{"formula": "Y2CdP2Br2", "sg": "R3m", "case": "-0.75% biaxial strain in the (0001) plane", "xc": "DFT-r2SCAN", "V/N [Å³ per atom]": 29.2}
{"formula": "ZnMn2S4", "sg": "Fd-3m", "xc": "DFT-PBE", "remark": "doubtful", "V/N [Å³ per atom]": 18.9}
{"formula": "VMn", "sg": "Pm-3m", "xc": "DFT-PBE", "V/N [Å³ per atom]": 11.9, "measured": "volume = 12.19 Å³/atom (diffraction)"}
{"formula": "Ag5F3Cl2", "sg": "R-3m", "case": "at 3 GPa", "xc": "DFT-r2SCAN", "V/N [Å³ per atom]": 15.7}
{"formula": "Mn2ZnAl", "sg": "P4/mmm", "case": "[001] axis strained uniaxially by -0.8%", "xc": "PET-OMat-S (machine-learned potential)", "V/N [Å³ per atom]": 13.3}
{"formula": "Pb3ZrTi2O9", "sg": "Pmm2", "case": "(001) plane strained biaxially by +0.5%", "xc": "DFT-PBEsol", "V/N [Å³ per atom]": 13.3}
{"formula": "AuO2F6", "sg": "P-1", "case": "-3% uniaxial strain along [100]", "xc": "r2SCAN+D3(BJ)", "V/N [Å³ per atom]": 12.4, "measured": "unstrained AuO2F6 (P-1): volume = 13.06 Å³/atom (diffraction)"}
{"formula": "IrRhCu6", "sg": "P-6m2", "xc": "DFT-PBE", "V/N [Å³ per atom]": 12.7}